DFT results

According to r2SCAN, the point defect v(B)⁰ in BaAlBO3F2 (No. 176) (48 atoms/cell) has a computed maximum bandgap in the neighbourhood of the Fermi energy of 5.106 eV and a computed energy of the lowest unoccupied state relative to the highest occupied state of 0.000 eV. Experiment gives undoped BaAlBO3F2 (P-62c) an optical gap of 7.52 eV (UV absorption edge).
According to HSE06, the point defect Ge(P) (next to 1 P) in Ba5P4 (No. 64) (1-in-16 replacement) (remark: doubtful) has a computed maximum bandgap in the neighbourhood of the Fermi energy of 0.654 eV.
At the B3PW91 level, the point defect Se(O) (5-fold site) in YVO3 (No. 62) (1-in-24 replacement) (remark: doubtful) shows a computed maximum bandgap in the neighbourhood of the Fermi energy of 2.414 eV, a computed energy of the lowest unoccupied state relative to the highest occupied state of 2.414 eV, a total magnetic moment per cell of 12 Bohr magnetons and a largest local spin magnetic moment μ_spin of 1.848 Bohr magnetons. Measurements on YVO3 (Pnma) find an optical gap of 1.6 eV (at a low temperature, by spectroscopic ellipsometry, on a single crystal).
At the HSE06 level, Te substituting for P (site 3 of 3) in Na2Ge3P3 (P-1) (1 in 18) shows a computed maximum bandgap in the neighbourhood of the Fermi energy of 1.571 eV and a computed energy of the lowest unoccupied state relative to the highest occupied state of 0.000 eV.
According to HSEsol, SnGe6Si9 (Pm) has a computed maximum bandgap in the neighbourhood of the Fermi energy of 0.454 eV and a computed energy of the lowest unoccupied state relative to the highest occupied state of 0.454 eV.
At the r2SCAN level, the point defect Co(Bi) in Bi2Si3O9 (No. 176) (1-in-4 replacement) shows a computed maximum bandgap in the neighbourhood of the Fermi energy of 2.503 eV and a computed energy of the lowest unoccupied state relative to the highest occupied state of 1.237 eV.
At the HSE06 level, the point defect Bi(Te) in Ag2TeS2Se (No. 9) (1-in-8 replacement) (remark: doubtful: the cell isn't fully relaxed) shows a computed maximum bandgap in the neighbourhood of the Fermi energy of 2.106 eV and a computed energy of the lowest unoccupied state relative to the highest occupied state of 0.000 eV.
At the r2SCAN level, the point defect v(Te)⁰ in CsRbTe (No. 129) (24 atoms/cell) shows a computed maximum bandgap in the neighbourhood of the Fermi energy of 1.653 eV and a computed energy of the lowest unoccupied state relative to the highest occupied state of 0.594 eV.
At the LDA level, Hf3SnSSe7 (P3m1) shows a computed maximum bandgap in the neighbourhood of the Fermi energy of 0.365 eV and a computed energy of the lowest unoccupied state relative to the highest occupied state of 0.365 eV.
According to DD-r2SCANH, the point defect Bi(Te) (site 2 of 6) in CsSiTe3 (No. 9) (1-in-24 replacement) (remark: doubtful: a hybrid seldom loses a moment, so this one has probably kept a false state from its start) has a computed maximum bandgap in the neighbourhood of the Fermi energy of 1.296 eV, a computed energy of the lowest unoccupied state relative to the highest occupied state of 0.000 eV, a total magnetic moment per cell of 0.000 Bohr magnetons and a largest local spin magnetic moment μ_spin of 0.000 Bohr magnetons.
According to MVS, AlB2P3 (No. 156) has a computed maximum bandgap in the neighbourhood of the Fermi energy of 0.481 eV and a computed energy of the lowest unoccupied state relative to the highest occupied state of 0.481 eV.
According to rVV10, the point defect S(i)⁰ in Hf4ZrS9Se (No. 156) (45 atoms/cell) has a computed maximum bandgap in the neighbourhood of the Fermi energy of 0.473 eV and a computed energy of the lowest unoccupied state relative to the highest occupied state of 0.473 eV.